Calculated properties

Sn$_{3}$SSe$_{5}$ in R3, 2D slab, 2 layers by DFT (LDA) -> calculated smallest direct gap 0.733 eV; vs expt.: bulk Sn3SSe5 (alloy, P-3m1): optical gap = 1.41 eV (300 K, piezoreflectance)
Mg$_{2}$AsCl in R3m, (11-20) facet, 6.5 Å film by RPBE -> calculated smallest direct gap 0.712 eV
K$_{4}$ZnAs$_{2}$ in R-3m by PBE0@PBE -> calculated smallest direct gap 2.156 eV
SnBiSbS$_{4}$ in R3m by DFT (LDA) -> calculated smallest direct gap 0.432 eV
CuPt-type In$_{0.5}$Al$_{0.5}$P, (11-20) facet, 8.1 Å film by DFT-HSE06 -> calculated smallest direct gap 2.517 eV; vs expt.: In0.5Al0.5P (zincblende random alloy, F-43m): smallest direct gap = 2.6 eV (film, low-temperature optical absorption)
aluminum arsenide (AlAs), (110) facet, 6.0 Å film by PBE+D3 -> calculated smallest direct gap 0.513 eV; vs expt.: bulk AlAs (zincblende, F-43m): smallest direct gap = 3.02 eV (300 K, earlier measurement quoted from literature)
niobium pentoxide (Nb$_{2}$O$_{5}$) in Pmmn by DFT-PBEsol -> calculated smallest direct gap 2.896 eV; vs expt.: Nb2O5 (orthorhombic, Pbam): band gap = 3.5 eV
Hg$_{2}$AsI in R3m, (11-20) facet, 6.7 Å film by DFT-PBE -> calculated smallest direct gap 1.633 eV
aluminum niobate (AlNbO$_{4}$) in Pbcn, (010) facet, 5.6 Å film by DFT-r2SCAN -> calculated smallest direct gap 4.431 eV
WSSe in R3m, 2D slab, 2 layers by DFT-PBE -> calculated smallest direct gap 1.089 eV; vs expt.: WSSe (alloy, P63/mmc): optical gap = 1.77 eV (1 layer, micro-photoluminescence peak)
Ag$_{3}$SnP$_{7}$ in P2$_{1}$/m by HSE06@PBE (remark: doubtful) -> calculated smallest direct gap 1.270 eV
alpha-quartz silica in P3$_{2}$21, (0001) facet, 5.5 Å film by DFT-PBEsol -> calculated smallest direct gap 3.643 eV; vs expt.: bulk SiO2 (P42/mnm): optical gap = 8.75 eV (single crystal, 290 K, optical absorption threshold)